[r²SCAN] orthorhombic VW₃O₈ (Immm), uniaxial [001] strain of -2.4%: cell volume per atom = 10.9 Å^3/atom
[MACE-MPA-0+D3(BJ) (machine-learned potential)] triclinic C₆H₁₆O₁₄ (P1̄), 2 GPa: cell volume per atom = 7.4 Å^3/atom; vs expt.: C6H16O14 (P-1) at ambient pressure: volume = 7.50 Å³/atom (295 K, diffraction)
[PBEsol] trigonal KInMo₂O₈ (P3̄m1): cell volume per atom = 17.7 Å^3/atom; vs expt.: KInMo2O8 (Pnma): volume = 15.81 Å³/atom (diffraction)
[MACE-MPA-0 (machine-learned potential)] monoclinic Cu₂ZnSi₂ (C2/m): cell volume per atom = 15.0 Å^3/atom
[SevenNet-0 (machine-learned potential)] Sr2PbO4 (Cmce): cell volume per atom = 16.7 Å^3/atom; vs expt.: Sr2PbO4 (Pbam): volume = 15.47 Å³/atom (diffraction)
[r²SCAN] cubic Tl₃AsO₄ (thallous arsenate) (P4̄3n): cell volume per atom = 20.0 Å^3/atom
[SevenNet-l3i5 (machine-learned potential)] orthorhombic IrPt₂Cu₃ (Pmmm): cell volume per atom = 13.7 Å^3/atom
[r²SCAN+SOC] tetragonal Ta₄Pt₅Pd (P4/mmm): cell volume per atom = 15.9 Å^3/atom
[LDA] trigonal Pd₂Zn₃ (P3̄m1): cell volume per atom = 15.0 Å^3/atom
[r²SCAN] monoclinic Mg₂HfZrN₄ (P2/m): cell volume per atom = 11.3 Å^3/atom
[HSE06+D3] triclinic C₄H₂₀B₄Cl₂N₂O₆ (P1̄), 3 GPa: cell volume per atom = 8.0 Å^3/atom
[PET-OMat-S (machine-learned potential)] FeCoB2 (Amm2), +3% biaxial strain in the (100) plane: cell volume per atom = 8.1 Å^3/atom
[GFN1-xTB (tight binding)] ZrW2MoSe3S5 (Pm), -0.5% uniaxial strain along [100] (remark: doubtful: it relaxed to a cell whose proportions differ from the given one's by over 8%): cell volume per atom = 18.9 Å^3/atom
[MS1] hexagonal Mg₆CuGa₂ (P6̄2m): cell volume per atom = 19.3 Å^3/atom
[mBEEF] tetragonal W₃Cr₂ (P4/mmm): cell volume per atom = 13.8 Å^3/atom
[PBEsol] orthorhombic LaFe₂Si₂N (Cmmm) (remark: not the ground state): cell volume per atom = 13.5 Å^3/atom
[PET-MAD-S 1.6 (machine-learned potential)] cubic Sc₂Pt₆B (Fm3̄m): cell volume per atom = 15.2 Å^3/atom
[r²SCAN] monoclinic Y₃ScGa₂Se₆ (Cm), (100) biaxial strain, ε = +1.6%: cell volume per atom = 24.8 Å^3/atom
[r²SCAN] rhombohedral Mg₃Be₄STe₆ (R3m): cell volume per atom = 25.7 Å^3/atom
[PBEsol] monoclinic tungstia (P2₁/c): cell volume per atom = 13.7 Å^3/atom; vs expt.: volume = 13.22 Å³/atom (diffraction)
[PBEsol] Ru4Ni5 (I4/mmm): cell volume per atom = 11.8 Å^3/atom
[r²SCAN] orthorhombic Ta₃Ti₂W₃ (Immm), uniaxial [001] strain of -1.6%: cell volume per atom = 16.8 Å^3/atom
[r²SCAN] Na4UO5 (I4/m): cell volume per atom = 13.0 Å^3/atom
[r²SCAN] tetragonal Sr₂Mn₂OSe₂F₂ (I4/mmm), AFM, alternating (101) planes: cell volume per atom = 18.0 Å^3/atom
[HSE06] Pb5HgSe6 (C2/m): cell volume per atom = 28.5 Å^3/atom
[EAM (force field)] alpha-elemental iron: cell volume per atom = 11.6 Å^3/atom; vs expt.: volume = 11.84 Å³/atom (diffraction)
[SevenNet-0+D3(BJ) (machine-learned potential)] orthorhombic BaSrZr₂O₆ (Amm2), (100) biaxial strain, ε = +2%: cell volume per atom = 15.3 Å^3/atom
[PET-OMat-S+D3(BJ) (machine-learned potential)] SbSe2 (C2/m): cell volume per atom = 27.3 Å^3/atom
[r²SCAN] PbCdSeTe (P2/m): cell volume per atom = 28.9 Å^3/atom
[PBEsol] Fe3Zn (R-3m), spins alternating (11-20) planes: cell volume per atom = 10.9 Å^3/atom
[HSE06+D3] trigonal Sn₄GeS₄Se₆ (P3m1), uniaxial [0001] strain of +1.2%: cell volume per atom = 24.8 Å^3/atom
[HSE06+D3] tetragonal CO₂ (carbon dioxide) (P4₂/mnm), 3 GPa: cell volume per atom = 12.3 Å^3/atom; vs expt.: CO2 (Pa-3) at ambient pressure: volume = 14.82 Å³/atom (150 K, diffraction)